Computed values

[DFT (r2SCAN)] SnSi5Ge5C [#6]: atomic volume = 20 Å^3/atom
[DFT (PBE)] L12 SnPd3 [#221], (111) surface plane, 11.7 Å film: work function Φ = 4.7 eV
[DFT (PBE)] GaAl2 [I4/mmm]: calculated E_gap = 0.0 eV
[DFT (PBEsol)] chalcopyrite AlCuSe2: calculated E_gap = 0.9 eV [expt.: band gap 2.67 eV (295 K)]
[LAK] AgPS3 [#12], (010) surface plane, 13.5 Å film: electron affinity = 3.9 eV
[DFT (r2SCAN)] SnMg2S3 [#164], (10-10) surface plane, 13.1 Å film: E_surf = 0.7 J m⁻²
[PBE+D3(BJ)] MoTaS2Se2 [#156], Sc-for-Ta substitution (ScTa), 1 in 4: substitutional energy = -0.4 eV
[PBE+D3(BJ)] GaTe [#160], freestanding sheet, 1 layer: electron affinity = 3.8 eV
[DFT (PBE)] Ni4GeSi3 [#6]: mean bond length at the Ni site for 10-fold coordination = 2.517 Å
[HSE06@PBE] AlGa2N3 [#44], (010) surface plane, 14.2 Å film: electron affinity = 3.4 eV
[PBE+D3(BJ)] WTaS4 [#51], freestanding sheet, 1 layer: work function Φ = 5.8 eV
[DFT (PBE)] hexagonal perovskite MgCsCl3, (11-20) surface plane, 11.2 Å film: valence band maximum below the vacuum level = 6.8 eV
[DFT (PBEsol)] HfSnS4, Cl substituting for S (next to 2 Hf and 1 Sn) in a sheet, 6.25% Cl: work function Φ = 5.6 eV
[DFT (r2SCAN)] Bi5Pb3SbTe12, freestanding sheet (remark: doubtful: the cell and its end members may not have kept one structure): ΔE_mix vs. isostructural 2D PbBi2Te4 and 2D PbSb2Te4 = -0.480 meV/atom
[WC] Co6Fe [#148]: near-Fermi-level density of states (DOS, window half-width ≈ 0.4 eV) = 1.152 states/eV per atom, electron spin polarization in an energy window around EF = -45.72 %, largest local magnetic moment (spin contribution) = 2.504 μ_B
[DFT-LDA] SiWO4 [#65], (100) surface plane, 9.5 Å film: near-Fermi-level density of states (DOS, window half-width ≈ 0.2 eV) = 0.119 states/eV per atom
[MACE-MPA-0 (machine-learned potential)] low quartz (SiO2), (0001) surface plane, 5.5 Å film: E_surf = 2.2 J m⁻² [expt.: SiO2 (quartz, P3121): mean surface energy 0.78 J/m² (powder)]
[revPBE] BiSbSTe2, P substituting for Te (next to 2 Bi and 1 Sb) in a sheet, 25% P: calculated maximum gap around the Fermi energy = 1.023 eV, calculated E_LUMO − E_HOMO = 0.000 eV
[DFT (PBEsol)] wurtzite GaAs, (10-10) surface plane, 17.5 Å film: valence band maximum below the vacuum level = 4.9 eV [expt.: GaAs (F-43m): ionisation energy 5.5 eV (sum of gap and electron affinity)]
[rev-vdW-DF2] CdBe3SSe3 [R3m], Sb substituting for S, 1 in 4 (remark: doubtful): total magnetic moment per cell = 0.940 μ_B
[HSE06@PBE] ZnSnO3 [C2/m]: calculated direct band gap = 2.394 eV [expt.: ZnSnO3 (R-3): optical gap 3.7 eV (at an unstated temperature, by optical absorption)]
[PW91] Co2GeSi [#4], (100) surface plane, 13.6 Å film: work function Φ = 4.4 eV
[PET-OMat-S (machine-learned potential)] GaAgAuCo [#99]: atomic volume = 15 Å^3/atom
[DFT (PBEsol)] corundum-type In2O3 [R-3c], (0001) surface, 7.3 Å film: electron affinity = 5.1 eV [expt.: In2O3 (Ia-3): electron affinity 4.5 eV]
[vdW-DF-cx] NiCo2Si6 [#71], (100) surface plane, 3.8 Å film: near-Fermi-level density of states (DOS, window half-width ≈ 0.2 eV) = 0.543 states/eV per atom
[DFT (PBE)] wurtzite InN, (11-20) surface plane, 5.4 Å film: mean nearest-neighbour distance = 2.110 Å, distance between the top and bottom atomic planes of the slab = 3.668 Å, min. internuclear distance = 2.082 Å
[DFT (r2SCAN)] TiGeSi [F222], (110) surface, 8.4 Å film: calculated E_gap = 0.0 eV
[DFT (PBE)] AlP, (110) thin film, about 10 Å thick, with N for the outermost P: valence band maximum below the vacuum level = 4.8 eV
[HSE06@PBE] Pb3SnO4 [Pmm2], sheet, 1 layer (remark: doubtful): electron affinity = 2.3 eV
[DFT (PBEsol)] CuPt-ordered GaInSb2 [#160], (11-20) surface plane, 8.9 Å film: electron affinity = 4.0 eV
[rev-vdW-DF2] As2S2Se [#109]: hole conductivity effective mass (directional harmonic mean) = 0.689 m₀
[optB88-vdW] Ga8As7Sb [Cm], Pb substituting for Ga (site 4 of 8), 1 in 24 (remark: doubtful: it includes the strain energy of another functional's geometry): substitutional energy = 1.3 eV